Task: estimate the rev-vdW-DF2 result for C₂₈H₁₄Cl₂N₄ (space group P1̄) ((001)-plane biaxial strain: +2.25%).
Answer: atomic volume 11 A^3/atom
When unstrained C28H14Cl2N4 (P-1) is measured, the volume is 11.19 Å³/atom (274 K, diffraction).

Q: What does rVV10 give for NbW3S4Se4 (space group Imm2) (+3% uniaxial strain along [001])?
A: The atomic volume is 21 A^3/atom.

Task: estimate the PBEsol result for CsGeO₆I (space group P312).
Answer: bulk modulus B0 58 GPa

Task: estimate the rVV10 result for Ti₄C₃ (space group R3̄m).
Answer: density of states within about 0.2 eV of the Fermi energy 0.437 states/eV per atom

Task: estimate the PBEsol result for Al₃B₂As₅ (space group Imm2).
Answer: calculated E_gap 0.6 eV

Task: estimate the PBEsol result for rock salt NpS.
Answer: unit-cell parameter a 5.395 Å, density 11.38 g/cm³, average nearest-neighbor distance 2.698 Å, shortest S–neighbor distance in the first coordination shell 2.698 Å and largest S–ligand distance in the first coordination shell 2.698 Å
In experiments on NpS (Fm-3m), a = 5.527 Å (NaCl type, 298 K).

Task: estimate the TASK result for S (space group P3₂21) ((112̄0)-plane biaxial strain: +4.5%) (remark: doubtful).
Answer: electron effective mass m* 0.73 m₀

Q: What does PBEsol give for Mn₃Pb (space group P4mm)?
A: The total magnetic moment per atom is 0.0 μB per atom.

Q: What does PBEsol give for TiRhCoPb (space group R3m)?
A: The density is 11.33 g/cm³, the average nearest-neighbor distance is 2.693 Å, the unit-cell parameter a is 4.414 Å, the cell parameter along the c axis is 10.86 Å and the mean bond length between the Pb site and its 8 nearest neighbours is 2.707 Å.

Task: estimate the mBEEF result for Al₇PSb₆ (space group I4̄m2) (remark: doubtful: it includes the strain energy of another functional's geometry).
Answer: formation energy from the elements -0.3 eV per atom

Q: What does PBEsol give for Pb₂Te₃ (space group P1)?
A: The electron effective mass m* is 0.15 m₀.

Task: estimate the PBEsol result for WRh₇ (space group Fm3̄m).
Answer: atomic volume 14 A^3/atom

Task: estimate the r²SCAN+rVV10 result for C₂₈H₂₂O₂S₄ (space group P2₁/c) (under an applied pressure of 2 GPa).
Answer: mh* (harmonic average over directions) 1.280 m₀

Task: estimate the r²SCAN result for La₂P (space group I4/mmm) ((001)-plane biaxial strain: -2.25%).
Answer: atomic volume 27 A^3/atom

Q: What does AM05 give for RbCr5S8 (space group C2/m)?
A: The max. atomic spin moment ms is 3.066 Bohr magnetons.

Q: What does PET-MAD-S 1.6 (machine-learned potential) give for In₃GaAs₂Sb₂ (space group Fmm2) ((001)-plane biaxial strain: +0.75%)?
A: The atomic volume is 30 A^3/atom.

Task: estimate the r²SCAN result for SrLaCuS₃ (space group Cmcm) (uniaxial [010] strain of +0.8%).
Answer: ΔE vs. the undeformed cell 0.197 meV/atom and uniaxial stress (+ tensile, − compressive) 0.392 GPa

Task: estimate the HSE06 result for Cs₂Na₂Mg₄Sb₃As (space group I4mm).
Answer: calculated E_gap 1.2 eV

Q: What does SCAN give for Ag₂Al₂S₃Te (space group C2)?
A: The electron effective mass m* is 0.22 m₀.

Task: estimate the HSE06 result for La₂Co₂O₅ (space group Pbam).
Answer: calculated E_gap 0.0 eV

Task: estimate the r²SCAN+D3(BJ) result for VOF2 (space group Imm2) (spins up-up-down-down).
Answer: total magnetic moment per atom 0.0 μB per atom

Q: What does SCAN give for Co4N (space group Pm-3m) (+2% uniaxial strain along [001])?
A: The total magnetic moment per atom is 1.3 μB per atom.

Task: estimate the PET-OMat-S (machine-learned potential) result for YMnOTe₂ (space group C2/m).
Answer: lowest optical phonon frequency at Γ (imaginary shown as negative) 44.55 cm^-1

Q: What does HISS give for CoRu5Sn6 (space group C2/m)?
A: The total magnetic moment per atom is 0.4 μB per atom.